First-principles data

Formula & Symmetry & System & Theory & Calculated band gap E_g [eV] & measured \\
\hline
MgZn3Ge4As8 & P1 & on the lattice of MgZn3Si4As8 & DFT (PBEsol) & 0.43 & - \\
HfPdZn2 & P4/mmm & - & DFT (PBEsol) & 0.00 & - \\
monoclinic Bi₂Sn₂O₇ & C2/m, No. 12 & 12 GPa & hybrid DFT (HSE06) & 2.75 & Bi2Sn2O7 (phase not stated) at ambient pressure: optical gap 2.75 eV (Tauc plot, hydrothermal powder, UV-vis diffuse reflectance) \\
rhombohedral Ba₄OSe₃ & R-3m, No. 166 & - & hybrid DFT (HSE06) & 2.79 & - \\
orthorhombic Cs₂KRbAu₄Se₄ & Imm2, No. 44 & - & DSH & 3.46 & - \\
Zn3CdS4 & Amm2 & - & hybrid DFT (HSE06) & 2.92 & Cd0.25Zn0.75S (alloy, P63mc): band gap 3.2 eV (film, optical absorption) \\
tetragonal AcAgOSe & P4/nmm, No. 129 & - & HISS & 2.40 & - \\
tetragonal Zn₂YSi₂ & P4/mmm, No. 123 & - & AM05 & 0.00 & - \\